YSc2InN4 in I-4m2, +0.75% biaxial strain in the (001) plane | HSEsol | calculated direct gap Eg,dir: 1.782 eV
wurtzite CdTe in P63mc | B3LYP | calculated direct gap Eg,dir: 1.615 eV; vs expt.: CdTe (P63mc): band gap 1.47 eV (film, UV-Vis absorption)
InAl2F9 in P4/mmm, at 1.5 GPa | GGA-PBE | calculated direct gap Eg,dir: 5.418 eV
Lu2Si2O7 in Fd-3m, +1% uniaxial strain along [110] | DFT-LDA | calculated direct gap Eg,dir: 5.128 eV; vs expt.: unstrained Lu2Si2O7 (C2/m): optical gap 7.15 eV (10 K, exciton peak in synchrotron VUV luminescence excitation)
In2AlPAs2 in Cm, at 4.5 GPa | GLLB-SC | calculated direct gap Eg,dir: 2.107 eV
Mg5SSe2Te2 in Imm2 | r2SCAN meta-GGA | calculated direct gap Eg,dir: 2.627 eV
H2ZrTeO6 in R-3 | GW (G0W0@PBEsol) | calculated direct gap Eg,dir: 5.091 eV
Mo2SSe2Te in P3m1 | HSE06 hybrid DFT | calculated direct gap Eg,dir: 1.230 eV
Ag2PbGeSe4 in Ama2, on the lattice of Ag2PbGeS4 | mBJ | calculated direct gap Eg,dir: 1.263 eV
NaLiCl2 in P4/mmm, -4.5% biaxial strain in the (001) plane, other dimensions held | GW (G0W0@PBE) | calculated direct gap Eg,dir: 8.611 eV
Y2ScGaAlN5 in Cm | vdW-DF-C09 | calculated direct gap Eg,dir: 1.376 eV
MoSSe in P3m1 | HSE06@PBE | calculated direct gap Eg,dir: 1.383 eV
Tl4PbTe3 in I4/mcm, +2.25% biaxial strain in the (001) plane, other dimensions held | PBE0 | calculated direct gap Eg,dir: 1.295 eV; vs expt.: unstrained Tl4PbTe3 (tetragonal, I4/mcm): band gap 0.19 eV (single crystal, ellipsometry / UV-vis diffuse reflectance)
rock-salt SrS in Fm-3m | GGA-PBEsol | calculated direct gap Eg,dir: 2.863 eV; vs expt.: smallest direct gap 4.83 eV (NaCl type, single crystal, 2 K, direct gap at X point)
tetragonal BiOCl in P4/nmm | DFT-LDA | calculated direct gap Eg,dir: 2.822 eV; vs expt.: smallest direct gap 3.5 eV (298 K, optical absorption)
KLaZr2O6 in Amm2 | GGA-PBEsol | calculated direct gap Eg,dir: 3.542 eV